Computed values

Co2P3O10 (space group P-1) / r²SCAN+U / calculated band gap 0.52 eV
MgZr4O9 (space group P4/n, No. 85) / HSE06 / calculated band gap 5.39 eV
LaTeCl (space group P4/nmm, No. 129) / HSE06+D3 / calculated band gap 1.04 eV
orthorhombic yttrium orthoaluminate / HSE06 / calculated band gap 7.36 eV
CdZnSe2 (space group Pna21) / r²SCAN+rVV10 / calculated band gap 1.42 eV; vs experiment: CdZnSe2 (alloy, F-43m): band gap = 2.1 eV (experimental value quoted from Adachi's 2009 compilation)
Ga4SnSe7 (space group Pc) / HSE06 / calculated band gap 2.60 eV; vs experiment: band gap = 2.55 eV (monoclinic, single crystal)
9R-barium germanate (space group R-3m, No. 166) / HSE06 / calculated band gap 3.69 eV
NaScO2 (space group R-3m, No. 166) / HSE06 / calculated band gap 3.31 eV